## MgIn2 (I4/mmm, No. 139)
MACE-MPA-0 (machine-learned potential) results
mean atomic volume: 24.7 Å3/atom

## Zr2Ti2CN3 (R3m, No. 160), -1.2% uniaxial strain parallel to [0001]
r2SCAN results
mean atomic volume: 11.0 Å3/atom

## Pt4Ni (I4/mmm, No. 139)
PBEsol results
mean atomic volume: 14.1 Å3/atom

## CsRbHgTe (P4/nmm, No. 129)
HSE06 results
mean atomic volume: 43.9 Å3/atom

## rock-salt HgSe (Fm-3m)
PET-OMat-S (machine-learned potential) results
mean atomic volume: 24.5 Å3/atom
experimental value: HgSe (F-43m): volume 28.07 Å³/atom (diffraction)

## Rh2O3(II)-type Fe2O3, (100) biaxial strain, ε = -2.25%
PBEsol results
remark: doubtful
mean atomic volume: 8.0 Å3/atom
experimental value: unstrained Fe2O3 (R-3c): volume 10.06 Å³/atom (diffraction)

## W3TiS6Te2 (Imm2, No. 44)
HSE06+D3(BJ) results
mean atomic volume: 18.6 Å3/atom

## Cu2HgZrS2Te2 (C2, No. 5)
r2SCAN results
mean atomic volume: 25.5 Å3/atom

## C6H6Al2F2O4 (P-1, No. 2)
HSE06+D3 results
mean atomic volume: 10.5 Å3/atom

## W4ReMo3Sn4 (Amm2, No. 38)
HSE06 results
mean atomic volume: 18.3 Å3/atom

## L12 Fe3Ga (Pm-3m, No. 221)
MACE-MPA-0 (machine-learned potential) results
mean atomic volume: 12.3 Å3/atom
experimental value: volume 12.67 Å³/atom (diffraction)

## Ge6Si5C3 (Cm, No. 8), at 2 gigapascals
PET-OMAD-S (machine-learned potential) results
mean atomic volume: 16.2 Å3/atom

## Ni2Co4Al3 (P-3m1, No. 164)
r2SCAN results
mean atomic volume: 11.6 Å3/atom

## ScNi2InN (P4/mmm, No. 123)
PET-OMat-S (machine-learned potential) results
mean atomic volume: 13.8 Å3/atom

## V2TiReS8 (Amm2, No. 38)
r2SCAN+D3(BJ) results
mean atomic volume: 17.6 Å3/atom

## Lu4CO3 (Cmmm, No. 65), (001) biaxial strain, ε = -1.5%
r2SCAN results
mean atomic volume: 13.1 Å3/atom

## Bi2CN2O2 (P-3m1, No. 164), (10-10) biaxial strain, ε = -1.2%
r2SCAN results
mean atomic volume: 15.5 Å3/atom

## TaN (P6_3/mmc, No. 194)
r2SCAN-L results
mean atomic volume: 10.8 Å3/atom
experimental value: TaN (P6/mmm): volume 11.31 Å³/atom (diffraction)

## In3Ga4P6As (Cm, No. 8)
PET-MAD-S 1.6 (machine-learned potential) results
mean atomic volume: 22.9 Å3/atom

## wolframite-type MnMoO4 (P2/c)
PBEsol results
remark: not the ground state
mean atomic volume: 10.9 Å3/atom
experimental value: MnMoO4 (C2/m): volume 14.23 Å³/atom (diffraction)

## AgInS (Ima2)
r2SCAN+D3(BJ) results
mean atomic volume: 24.6 Å3/atom

## SrMgSSe (R3m, No. 160)
r2SCAN results
mean atomic volume: 23.8 Å3/atom

## HfTi4N5 (Immm, No. 71), +0.5% uniaxial strain parallel to [010]
r2SCAN results
mean atomic volume: 10.0 Å3/atom

## rutile-type ZrO2
MACE-MPA-0 (machine-learned potential) results
mean atomic volume: 13.3 Å3/atom
experimental value: ZrO2 (P21/c): volume 11.74 Å³/atom (diffraction)